Calculated properties

Task: estimate the r²SCAN result for a S-on-N substitution (next to 1 Hf and 5 Ti) in Hf$_{2}$Ti$_{3}$N$_{5}$ in I4/mmm (1 of 25 replaced).
Answer: lattice constant a 3.113 Å, lattice constant c 22.06 Å, mean distance from the doped site to its 6 nearest neighbours 2.406 Å and change in volume per atom 2.149 %

Q: What does GGA-PBE give for Ge substituting for As (next to 3 Al and 1 Ga) in CuPt-ordered GaAlAs2 in R3m (1 in 14)?
A: The lattice constant a is 4.065 Å, the lattice constant c is 20.03 Å, the mean distance from the doped site to its 4 nearest neighbours is 2.468 Å and the change in volume per atom is 0.415 %.

Task: estimate the GGA-PBE result for a Zn-on-Ga substitution (site 4 of 4) in Ga$_{2}$BP$_{3}$ in Pm (1 of 8 replaced).
Answer: lattice constant a 6.406 Å, lattice constant b 3.594 Å, lattice constant c 9.049 Å, mean distance from the doped site to its 4 nearest neighbours 2.305 Å and change in volume per atom -0.747 %

Q: What does GGA-PBEsol give for a Ge-on-Ga substitution (next to 4 Sb) in Ga$_{2}$AlAsSb$_{2}$ in P2$_{1}$ (1 of 8 replaced)?
A: The lattice constant a is 4.275 Å, the lattice constant b is 6.917 Å, the lattice constant c is 11.14 Å, the mean distance from the doped site to its 4 nearest neighbours is 2.672 Å and the change in volume per atom is 0.585 %.

Q: What does GGA-PBEsol give for a Sn-on-In substitution in Ag$_{3}$In$_{2}$BiO$_{6}$ in C2/m (1 of 6 replaced)?
A: The lattice constant a is 5.873 Å, the lattice constant b is 10.18 Å, the lattice constant c is 6.634 Å, the mean distance from the doped site to its 6 nearest neighbours is 2.113 Å and the change in volume per atom is 0.613 %.

Task: estimate the GGA-PBEsol result for Ta$_{2}$O$_{5}$ in Pmmn.
Answer: lattice constant a 3.848 Å, lattice constant b 13.00 Å, lattice constant c 3.875 Å, density 7.570 g/cm³, mean distance to the nearest neighbour 1.921 Å and shortest distance between two atoms 1.891 Å
In the lab, Ta2O5 (phase not stated) shows a density of 8.2 g/cm³ (printed as specific gravity).

Q: What does r²SCAN give for Nb$_{2}$O$_{5}$ in Pmmn?
A: The lattice constant a is 3.821 Å, the lattice constant b is 12.93 Å, the lattice constant c is 3.969 Å, the density is 4.501 g/cm³, the mean distance to the nearest neighbour is 1.858 Å and the shortest distance between two atoms is 1.781 Å.
As measured, Nb2O5 (phase not stated) has a density of 4.47 g/cm³ (theoretical (fully dense)).

Q: What does GGA-PBEsol give for InAlO$_{3}$ in Cc?
A: The lattice constant a is 9.815 Å, the lattice constant b is 6.080 Å, the lattice constant c is 5.412 Å, the density is 4.189 g/cm³, the mean distance to the nearest neighbour is 1.834 Å and the β of the conventional cell is 111.3 °.

Task: estimate the GGA-PBEsol result for Ga substituting for Al (next to 4 Pt) in Pt3CuAl8 in Cmmm (1 in 16).
Answer: lattice constant a 8.306 Å, lattice constant b 11.75 Å, lattice constant c 4.144 Å, mean distance from the doped site to its 4 nearest neighbours 2.555 Å and change in volume per atom 0.083 %

Q: What does GGA-PBE give for PdNiSi$_{2}$ in Pmn2$_{1}$?
A: The lattice constant a is 3.383 Å, the lattice constant b is 5.458 Å and the lattice constant c is 5.940 Å.

Task: estimate the LDA result for Al substituting for Zn (site 3 of 3) in CdHg2Zn3Te6 in P3m1 (1 in 9).
Answer: lattice constant a 4.422 Å, lattice constant c 21.62 Å, mean distance from the doped site to its 4 nearest neighbours 2.692 Å and change in volume per atom 1.024 %

Q: What does GGA-PBE give for Pt substituting for Cu in NiCuAl2 in P4/mmm (12.5% Pt)?
A: The lattice constant a is 2.932 Å, the lattice constant c is 5.953 Å, the mean distance from the doped site to its 8 nearest neighbours is 2.611 Å and the change in volume per atom is 0.870 %.

Task: estimate the GGA-PBE result for tetragonal BaFe$_{2}$As$_{2}$ in I4/mmm (remark: doubtful).
Answer: lattice constant a 3.963 Å, lattice constant c 12.59 Å, density 6.701 g/cm³, mean distance to the nearest neighbour 2.538 Å and shortest distance between two atoms 2.320 Å
In experiments on it, a = 3.963, c = 13.022 Å (powder XRD).

Task: estimate the PBE+D3(BJ) result for ZrSSe in P-6m2.
Answer: lattice constant a 3.594 Å and lattice constant c 12.20 Å

Q: What does GGA-PBE give for YTaO$_{4}$ in C2/m?
A: The lattice constant a is 13.58 Å, the lattice constant b is 3.995 Å, the lattice constant c is 7.171 Å and the β of the conventional cell is 106.6 °.

Task: estimate the r²SCAN result for a Ga-on-Ge substitution in LaPd$_{2}$Ge$_{2}$ in I4/mmm (Ga doping level: 10%).
Answer: lattice constant a 4.384 Å, lattice constant c 10.13 Å, mean distance from the doped site to its 5 nearest neighbours 2.531 Å and change in volume per atom 0.059 %

Task: estimate the GGA-PBE result for CoPdSi$_{2}$ in P2$_{1}$.
Answer: lattice constant a 4.640 Å, lattice constant b 4.663 Å, lattice constant c 4.654 Å, density 7.309 g/cm³, mean distance to the nearest neighbour 2.400 Å and β of the conventional cell 91.84 °

Task: estimate the r²SCAN result for Hf$_{3}$Ge$_{2}$ in P4/mbm.
Answer: lattice constant a 7.116 Å and lattice constant c 3.702 Å
Experimentally, it has a = 7.06, c = 3.72 Å (U3Si2 type).

Q: What does GGA-PBEsol give for Te substituting for As in RbSr3AsSe2 in P4/mmm (1 in 4)?
A: The lattice constant a is 6.453 Å, the lattice constant c is 6.118 Å, the mean distance from the doped site to its 6 nearest neighbours is 3.314 Å and the change in volume per atom is 1.644 %.

Q: What does GGA-PBEsol give for Bi substituting for Sn in half-Heusler ScAuSn in F-43m (1 in 8)?
A: The lattice constant a is 6.442 Å, the mean distance from the doped site to its 4 nearest neighbours is 2.862 Å and the change in volume per atom is 1.077 %.

Task: estimate the rev-vdW-DF2 result for In substituting for Mo in NbMoSe2Te2 in P-6m2 (1 in 4).
Answer: lattice constant a 3.497 Å, lattice constant c 13.67 Å, mean distance from the doped site to its 6 nearest neighbours 2.940 Å and change in volume per atom 3.145 %

Q: What does GGA-PBE give for B substituting for Si (site 2 of 2) in GeSi3O8 in Cmmm (1 in 6)?
A: The lattice constant a is 6.135 Å, the lattice constant b is 6.196 Å, the lattice constant c is 5.417 Å, the mean distance from the doped site to its 6 nearest neighbours is 1.952 Å and the change in volume per atom is 2.234 %.

Q: What does GGA-PBE give for LaRuSi in P4/nmm?
A: The lattice constant a is 4.254 Å and the lattice constant c is 7.168 Å.
When it is measured, a = 4.211, c = 7.078 Å (diffraction).

Q: What does GGA-PBE give for CoNiSi$_{4}$ in P4/mmm?
A: The lattice constant a is 3.811 Å, the lattice constant c is 5.366 Å, the density is 4.901 g/cm³, the mean distance to the nearest neighbour is 2.321 Å and the shortest distance between two atoms is 2.317 Å.